First-principles data

zinc germanium nitride in I-42d / DD-r2SCANH with spin-orbit coupling / calculated band gap: 3.4 eV [expt.: ZnGeN2 (Pna21): band gap = 3.2 eV (powder, diffuse reflectance at room temperature)]
La2Zr2O7 in Fd-3m, (111) surface / DFT (r2SCAN) (remark: may be polar) / surface energy: 1.5 J/m2
Fe4MgSrO7 in Cc / r2SCAN+U / magnetic moment: 0.0 μB/atom
rock-salt lead telluride in Fm-3m / r2SCAN+rVV10 / density: 8.13 g/cm³ / energy above competing phases: -282 meV/atom / cohesive energy: 3.29 eV/atom [expt.: density = 8.16 g/cm³ (300 K), cohesive energy = 465 kJ/mol (heats of formation)]
Ca4NH5 in R-3m / r2SCAN+rVV10 / bulk modulus: 49 GPa
(10-1) MnAgF6 surface in P-1 / DFT (r2SCAN) / surface energy: 0.3 J/m2
NiTaAs in Pnma / r2SCAN+rVV10 / volume: 14 Å³/atom
SnGaV4C2 in P-6m2 / DFT (r2SCAN) (remark: the magnetic order is undecided) / magnetic moment: 0.0 μB/atom
Ti2Sr3O6 in I4/mmm / DFT (r2SCAN) / shear modulus: 74 GPa / Young's modulus: 186 GPa
Na2H5B in R3m / DFT (r2SCAN) / formation energy: -0.3 eV/atom
NiMnIn2O6 in P21/c / the RPA on the spins' coupling (on r2SCAN+U's orbitals) (remark: too small to rank the orders) / lead of parallel spins by the RPA: 2 meV per magnetic atom
Ni2Fe5 in C2/m / DFT (r2SCAN) / magnetic moment: 2.2 μB/atom
LiRbO in Pnma / hybrid DFT (HSE06) / magnetic moment: 0.0 μB/atom
aluminum tetraoxycarbide in Cmc21 / SCAN / formation energy: -2.5 eV/atom [expt.: formation enthalpy = -2303 kJ/mol (powder, 298.15 K, vapour pressure measurements)]
ZnMg2Sc in F-43m / DFT (r2SCAN) / volume: 20 Å³/atom
Li11Mn12B12O36 in P1 / r2SCAN+U / shear modulus: 30 GPa / Young's modulus: 81 GPa